DFT results

AlGa<sub>4</sub>YN<sub>6</sub> (P3m1); GW (G0W0@PBE); calculated direct band gap: 2.994 eV
wolframite-type TaScO<sub>4</sub>, under uniaxial strain of -1% in the [010] direction; evGW@r2SCAN; calculated direct band gap: 6.805 eV
In<sub>2</sub>ZnCu<sub>2</sub>Se<sub>3</sub>S<sub>2</sub> (Cm); LDA (remark: doubtful: the gap is so narrow that the bands may be crossed or inverted); calculated direct band gap: 0.036 eV
Mg2HgZn2Te5 (R3m); DD-r2SCANH; calculated direct band gap: 1.746 eV
TaYN<sub>2</sub>O (Fmm2), at the lattice parameters of LaTaN<sub>2</sub>O; TASK; calculated direct band gap: 2.559 eV [expt.: unstrained TaYN2O (alloy, Pnma): band gap = 2.1 eV (diffuse reflectance)]
B1 CdS, +1% biaxial strain in (110), no Poisson relaxation; HISS; calculated direct band gap: 3.300 eV; E<sub>strain</sub>: 2.433 meV atom⁻¹; average in-plane stress (tensile positive): 1.901 GPa [expt.: unstrained CdS (P63mc): band gap = 2.42 eV]
CsPdBr3 (C2/m); HSE06; calculated direct band gap: 2.706 eV
Pb2CdSnTe4 (R3m), -1% uniaxial strain along [0001]; HISS; calculated direct band gap: 1.166 eV; E<sub>strain</sub>: 0.252 meV atom⁻¹; uniaxial stress (tension positive): -0.228 GPa
K<sub>5</sub>PS (P4/mmm); HSE06; calculated direct band gap: 1.263 eV
SnSi<sub>5</sub> (I-4m2), +3.6% strain along the [110] axis, no transverse cell relaxation; WC; calculated direct band gap: 0.206 eV
Cs2Cd2SSe2 (C2/m), +1% biaxial strain in the (100) plane; GW (G0W0@r2SCAN); calculated direct band gap: 2.667 eV
TeP<sub>2</sub>O<sub>6</sub>F<sub>2</sub> (P-3), (0001) in-plane biaxial strain of +1%; r2SCAN+D4; calculated direct band gap: 4.216 eV
TaRb<sub>2</sub>CsPo<sub>4</sub> (I-42m); r2SCANh; calculated direct band gap: 1.866 eV
KTlCu4Nb2S8 (Pm), -2% biaxial strain in the (100) plane; HSE06; calculated direct band gap: 2.500 eV
SnAg<sub>2</sub>MgSe<sub>4</sub> (I-4); PBEsol; calculated direct band gap: 0.193 eV
Ga6Se5S (P3m1), at 6 GPa; HISS; calculated direct band gap: 2.429 eV
Na<sub>3</sub>KO<sub>2</sub> (P-4m2); LDA; calculated direct band gap: 1.944 eV
LuLiC<sub>2</sub>O<sub>6</sub> (R-3), +2.4% strain along the [0001] axis, no transverse cell relaxation; CAM-B3LYP; calculated direct band gap: 10.49 eV
AlH<sub>3</sub> (Immm); LDA; calculated direct band gap: 1.862 eV [expt.: AlH3 (R-3c): optical gap = 3.72 eV (powder, UV-vis diffuse reflectance absorption edge)]
3C-AlN, under +3.6% shear between [001] and [110]; M08-SO; calculated direct band gap: 8.341 eV [expt.: AlN (F-43m): smallest direct gap = 5.93 eV (film, spectroscopic ellipsometry)]
BP (P-6m2), -3% strain along the [1-100] axis, no transverse cell relaxation; HISS; calculated direct band gap: 1.383 eV [expt.: BP (F-43m): smallest direct gap = 4.25 eV (film, photo- and electroreflectance)]
ZnMgTe<sub>2</sub> (Pmc2<sub>1</sub>), (100) in-plane biaxial strain of -1.2%; r2SCAN; calculated direct band gap: 2.150 eV
CdBe<sub>3</sub>S<sub>3</sub>Se (R3m), at the lattice parameters of Be<sub>3</sub>ZnS<sub>3</sub>Se; SOGGA11-X; calculated direct band gap: 4.336 eV
Al<sub>2</sub>GaN<sub>2</sub>P (Cm); HSE06; calculated direct band gap: 0.939 eV